Crystal; Symmetry; Case; Functional; Remark; Result; measured
BaYCuS3; Cmcm; -; mBEEF; -; computed smallest direct gap 1.839 eV; -
scheelite-type SrZnF4; -; -; SOGGA; doubtful: it includes the strain energy of another functional's geometry; formation energy -3.06 eV/atom; -
C16H12N8Se2; P-1; -; HSE06+D3; -; computed band gap 2.84 eV; -
MgZnPbVO6; R3; -; PET-OMat-S (machine-learned potential); -; volume 12.2 Å³/atom; -
Ba2UNiO6; Fm-3m; -; MACE-MPA-0 (machine-learned potential); -; "shear modulus (Hill average) 51.53 GPa; Young's modulus (Hill average) 133.4 GPa; Poisson's ratio (Hill average) 0.294; longitudinal speed of sound in a polycrystal 4.904 km/s; transverse speed of sound in a polycrystal 2.650 km/s; elastic Debye temperature 356.2 K"; -
Sr2AgPd3Al4; P-4m2; -; revTPSS; -; computed band gap 0.00 eV; -
Ir4Zn3In3; P2/m; -; r²SCAN; -; volume 17.6 Å³/atom; -
LaAg5Se4; C2/m; -; HSE; doubtful: it includes the strain energy of another functional's geometry; formation energy -0.69 eV/atom; -
B2 NiMn; -; -; OFR2; -; "density of states within about 0.2 eV of the Fermi level 0.725 states/eV per atom; mean Fermi velocity 3.302 10⁵ m/s; spin polarisation near the Fermi level -57.92 %; largest spin moment on one atom 3.609 μB"; -
Sr2Se3; P-1; -; HSE; doubtful; hole mass (harmonic mean over directions) 0.787 m_e; -
Cd4GeSiO8; P2/m; +1.6% biaxial strain in the (010) plane; HSE; -; "lattice constant a 5.553 Å; lattice constant b 2.946 Å; lattice constant c 9.794 Å; density 7.032 g/cm³; mean distance to the nearest neighbour 1.992 Å; shortest distance from Si to its first shell of neighbours 1.761 Å"; -
LaVSe4; I41/a; -; evGW@r²SCAN; -; computed smallest direct gap 1.871 eV; -
C3H8ClNO4; P21/c; at 2 GPa; r²SCAN+D3(BJ)-ATM; -; electron effective mass 1.30 m_e; -
α-alane (AlH3); -; at 10 GPa; WC; -; hole mass (harmonic mean over directions) 0.737 m_e; -
Nb3Mo13; Amm2; at 5 GPa; HISS; -; density of states within about 0.4 eV of the Fermi level 0.401 states/eV per atom; -
C14H12O8S4; P-1; +2.4% uniaxial strain along [100]; GW (G0W0@r²SCAN); -; computed band gap 2.99 eV; -
thortveitite-type In2Si2O7; -; -4.5% biaxial strain in the (010) plane, other dimensions held; GGA-PBEsol; -; computed band gap 3.44 eV; -
Ag5FCl4; I4/mmm; -1.2% biaxial strain in the (001) plane; PET-OMAD-S (machine-learned potential); -; "energy relative to the unstrained cell 1.148 meV/atom; mean in-plane stress, positive in tension -0.779 GPa"; -
CBr4; I-42m; at 1 GPa; PET-OMAD-S+D3(BJ) (machine-learned potential); -; volume 24.7 Å³/atom; CBr4 (C2/c) at ambient pressure: volume = 31.88 Å³/atom (diffraction)
Re2SSeTe2; P3m1; -; rev-vdW-DF2; -; formation energy 0.02 eV/atom; -
Hf2FeIr3; Cmmm; +0.75% uniaxial strain along [001]; GGA-PBEsol; -; volume 15.4 Å³/atom; -
GaN; R3m; -; GGA-PBEsol; -; electron effective mass 0.16 m_e; GaN (wurtzite, P63mc): electron mass = 0.2 m_e (at band edge)
ordered Sc0.5In0.5N; R-3m; on the lattice of YScN2; TPSS; -; computed band gap 1.41 eV; -
YPdAs2; P4/nmm; -; HISS; -; computed band gap 0.00 eV; -
TaW4MoAs6; P3m1; +1.6% uniaxial strain along [0001]; HSE; -; density of states within about 0.4 eV of the Fermi level 0.833 states/eV per atom; -
Nb2CrSi6; C222; -; TPSS; -; density of states within about 0.2 eV of the Fermi level 0.403 states/eV per atom; -
Ca2CoPtN; P4/mmm; -; GGA-PBEsol; -; bulk modulus 99 GPa; -
Pd3Ni2GeSi4; Amm2; -; r²SCAN; -; volume 14.4 Å³/atom; -
InAl2NAs2; P3m1; -; r²SCAN; -; density of states within about 0.4 eV of the Fermi level 0.092 states/eV per atom; -
LaIrIn2; Cmcm; -; TM; -; density of states within about 0.2 eV of the Fermi level 0.626 states/eV per atom; -
stannite Cu2HgSnSe4; -; -; MVS; -; "onset of strong absorption (10 per μm) 1.576 eV; reflectance at 589 nm 25.95 %; refractive index at 589 nm 2.746; extinction coefficient at 589 nm 0.895; refractive index at 193 nm 2.023; extinction coefficient at 193 nm 1.567"; -
rocksaline MgMoN2; -; -0.5% uniaxial strain along [11-20]; HSE; -; volume 9.5 Å³/atom; unstrained MgMoN2 (P63/mmc): volume = 9.68 Å³/atom (298 K, diffraction)